Calculated properties

- NaO₂Br [P2₁/c], neutral Br vacancy, 32-atom cell: DD-r2SCANH (remark: doubtful) computed widest gap near the Fermi level 1.646 eV, net spin moment of the cell 0.000 μB, largest spin moment on one atom 0.000 μB
- yttrium indium vanadium oxide (YInV₂O₈) [I4̄m2], Ta on the vanadium site (site 2 of 2), 1 in 6: HSE06 computed widest gap near the Fermi level 4.304 eV, computed gap between filled and empty levels 4.304 eV
- ICl [Cm], neutral Cl vacancy (1-fold site), 32-atom cell: HISS computed widest gap near the Fermi level 2.016 eV, computed gap between filled and empty levels 0.751 eV, net spin moment of the cell 1 μB, largest spin moment on one atom 0.419 μB
- yttrium zinc oxide (Y₂ZnO₄) [C2/m], Lu on the Y site (site 2 of 2), 1 in 8: HSE06 computed widest gap near the Fermi level 4.623 eV, computed gap between filled and empty levels 4.623 eV
- BeSe [P4/nmm]: HSE06+D3(BJ) computed widest gap near the Fermi level 3.470 eV, computed gap between filled and empty levels 3.470 eV [measured: BeSe (adamantine, F-43m): band gap 4.3 eV (300 K)]
- zirconium sulfide (ZrS₃) [P2₁/m], Mg on the Zr site, 1 in 8: HSE06+D3(BJ) (remark: doubtful: the cell isn't fully relaxed) computed widest gap near the Fermi level 0.946 eV, computed gap between filled and empty levels 0.946 eV, net spin moment of the cell 2 μB, largest spin moment on one atom 0.294 μB [measured: undoped ZrS3 (P21/m): optical gap 2.0 eV (rounded literature value)]
- indium gallium nitride (InGa₄N₅) [Cm], neutral H interstitial, 30-atom cell: r2SCAN+D3(BJ)-ATM computed widest gap near the Fermi level 1.464 eV, computed gap between filled and empty levels 0.000 eV [measured: InGa4N5 (alloy, P63mc): band gap 2.58 eV (film, 51 nm, band-edge photoluminescence peak)]
- rubidium sodium iridium fluoride (RbNaIrF₆) [P312]: SCAN+rVV10 computed widest gap near the Fermi level 2.601 eV, computed gap between filled and empty levels 0.723 eV
- Zn3InAlSe6 [R3], Cl substituting for Se (next to 1 In and 3 Zn), 1 in 18: HSE06 computed widest gap near the Fermi level 1.376 eV, computed gap between filled and empty levels 0.434 eV, net spin moment of the cell 1 μB, largest spin moment on one atom 0.251 μB
- 1T-PtS₂ [P3̄m1], Fe on the Pt site, 11.1% Fe: mTASK (remark: doubtful: the moment doesn't fit the electron count, so bands are partly filled on this k-mesh) computed widest gap near the Fermi level 0.574 eV, computed gap between filled and empty levels 0.000 eV [measured: undoped PtS2 (P-3m1): band gap 0.95 eV]
- Cd2HgZn2S5 [Cm]: HSE06 computed widest gap near the Fermi level 1.965 eV, computed gap between filled and empty levels 1.965 eV
- B₆PAs₃Sb₂ [P3m1], Bi on the As site (site 1 of 3), 1 in 12: r²SCAN computed widest gap near the Fermi level 0.615 eV, computed gap between filled and empty levels 0.615 eV
- ScO [R-3m], Ta substituting for Sc (6-fold site), 12.5% Ta: HSE06 computed widest gap near the Fermi level 0.230 eV, computed gap between filled and empty levels 0.230 eV
- yttrium scandium nitride (Y₃Sc₄N₇) [R3̄m], Sr on the Y site (site 1 of 2), 1 in 9: SCAN+rVV10 computed widest gap near the Fermi level 0.476 eV, computed gap between filled and empty levels 0.000 eV
- Rb₂ZrCl₄Br₂ [I4/m]: GW (G0W0 from r2SCAN) computed widest gap near the Fermi level 5.821 eV, computed gap between filled and empty levels 5.821 eV [measured: Rb2ZrCl4Br2 (alloy, Fm-3m): optical gap 3.78 eV (optical band gap)]
- MgZn7S5Se3 [Cm], neutral Zn vacancy (site 5 of 7), 32-atom cell: r2SCAN+D3(BJ) computed widest gap near the Fermi level 2.507 eV, computed gap between filled and empty levels 0.000 eV
- GeBi4S7 [Cm], As substituting for Bi (site 2 of 4), 1 in 12: HSE06 computed widest gap near the Fermi level 1.377 eV, computed gap between filled and empty levels 1.377 eV
- Cs₂HfF₄Cl₂ [C2/m], neutral Cl vacancy, 36-atom cell: HSE06 computed widest gap near the Fermi level 4.576 eV, computed gap between filled and empty levels 1.713 eV, net spin moment of the cell 1 μB
- In₃P₂As [P4̄m2], Sn on the In site (site 2 of 3), 1 in 24: r2SCAN+rVV10 computed widest gap near the Fermi level 0.560 eV, computed gap between filled and empty levels 0.000 eV
- tantalum oxide (Ta₂O₅) [Pmmn], Si on the O site (site 1 of 3), 2.5% Si: HSE06 computed widest gap near the Fermi level 1.763 eV, computed gap between filled and empty levels 0.947 eV [measured: undoped Ta2O5 (phase not stated): band gap 4.0 eV]
- Sb4Se3Te3, sheet: HSE06 computed widest gap near the Fermi level 0.955 eV, computed gap between filled and empty levels 0.955 eV
- RbC₂N₂I₃ [Pmmn], Se on the I site (1-fold site), 1 in 12: HSEsol computed widest gap near the Fermi level 2.470 eV, computed gap between filled and empty levels 1.335 eV, net spin moment of the cell 1 μB, largest spin moment on one atom 0.242 μB
- magnesium cadmium chloride (MgCd₂Cl₆), ultrathin sheet: HSE06 computed widest gap near the Fermi level 5.589 eV, computed gap between filled and empty levels 5.589 eV
- Hg₂Zn₂OF₆ [Fd3̄m], neutral Hg-on-Zn antisite defect, 44-atom cell: r2SCAN+rVV10 computed widest gap near the Fermi level 1.141 eV, computed gap between filled and empty levels 1.141 eV